First-principles data

PBE0 predicts that spinel magnesium scandium sulfide has a calculated widest gap near the Fermi level of 3.321 eV and a calculated gap between filled and empty levels of 3.321 eV. As measured, it has a band gap of 3.0 eV (powder, 300 K, optical).
DFT (LDA) predicts that substitutional Pb on the Ge site in ordered NiGe0.25Si0.75 (space group Pm) (1 in every 4 substituted) has a density of states within about 0.4 eV of the Fermi level of 0.281 states/eV per atom.
DFT (PBEsol) predicts that the (110) surface of WMoN (space group P2/m) (9.9 Å film) has a calculated band gap of 0.00 eV.
optB88-vdW gives Pt3S2Se4 (space group P3m1) a density of states within about 0.4 eV of the Fermi level of 0.208 states/eV per atom.
PBE+D3(BJ) gives a neutral Sn vacancy in TiSn2Se6 (space group R-3) (36-atom cell, from the pure elements) a defect formation energy of 3.32 eV.
DFT (PBE) predicts that a sheet of 1T-NbSe2 (space group P-3m1) (2 layers) has a density of states within about 0.2 eV of the Fermi level of 0.568 states/eV per atom.
r²SCAN+D3(BJ)-ATM gives a neutral O interstitial in C54 TiGe2 (space group Fddd) (36-atom cell) a density of states within about 0.4 eV of the Fermi level of 0.365 states/eV per atom.
DFT (PBE) gives NiRuSi4 (space group C2/m) a density of states within about 0.4 eV of the Fermi level of 0.275 states/eV per atom.
SevenNet-l3i5 (machine-learned potential) predicts that the ordered Ga0.5Al0.5Sb(11-20) surface (space group R3m) (6.6 Å thick) has a surface energy of 0.42 J/m2.
r²SCAN+rVV10 predicts that substitutional In on the Mo site (next to 6 Se) in MoNbSSe3 (space group P3m1) (1 in every 6 substituted) has a substitution energy of 3.68 eV.
DFT (PBEsol) gives NaCl-type tin selenide a bulk modulus of 59 GPa. Experimentally, SnSe (GeS-type orthorhombic (Phase I), Pnma) has a bulk modulus of 39.8 GPa (powder, 300 K, EOS fit to synchrotron XRD P-V data).
DFT (PBEsol) predicts that the (100) surface of HfZrSi2 (space group Pmn21) (7.5 Å film) has a mean distance to the nearest neighbour of 2.536 Å, a distance between the film's outermost nuclei of 5.785 Å and a shortest distance between two atoms of 2.401 Å.
r²SCAN+rVV10 gives ordered Sr0.5Ca0.5Pb3 (space group P4/mmm) (remark: doubtful: it includes the strain energy of another functional's geometry) an energy of mixing from SrPb3 and CaPb3 in the Pm-3m structure of -0.162 meV/atom.
vdW-DF gives ordered Li2MgSi0.5Ge0.5O4 (space group Pm) a calculated band gap of 3.94 eV.
DFT (r2SCAN) predicts that a nanosheet of HfS4Sn (space group C2/m) (2 layers thick) has an ionization energy of 6.87 eV.
PBE+D3 gives the silver diphosphide(001) surface (space group P2_1/c) (10.9 Å thick) an ionization energy of 5.23 eV.
DFT (r2SCAN) gives substitutional C on the B site in BCoFe (space group Ima2) (C doping level: 25%) a density of states within about 0.4 eV of the Fermi level of 0.525 states/eV per atom, a spin polarisation near the Fermi level of -50.23 %, a net spin moment of the cell of 14.21 μB and a largest spin moment on one atom of 2.382 μB.
SevenNet-0 (machine-learned potential) predicts that C14 Laves phase Ru2Zr has an energy of formation of -0.37 eV/atom.
DFT (PBE) predicts that substitutional F on the O site (site 2 of 2) in silica (space group P6_322) (1 in every 24 substituted) has a substitution energy of 3.66 eV.
revPBE gives the (100) surface of Pd2GaSb (space group Pmn21) (7.5 Å film) a work function of 4.30 eV.
LAK gives substitutional Ca on the La site in BCLa (space group I4mm) (1 in every 8 substituted) a density of states within about 0.4 eV of the Fermi level of 0.364 states/eV per atom.
DFT (PBEsol) gives InN3ScY (space group P3m1) (remark: doubtful) a hole mass (harmonic mean over directions) of 0.417 m_e.
DFT (PBEsol) gives a neutral Cu-on-S antisite (5-fold site) in covellite CuS (space group P63/mmc) (36-atom cell) a density of states within about 0.4 eV of the Fermi level of 0.289 states/eV per atom.
DFT (PBEsol) gives the ordered In0.5Ga0.5Sb0.5As0.5(11-20) surface (space group P3m1) (6.4 Å thick) an electron affinity of 4.57 eV.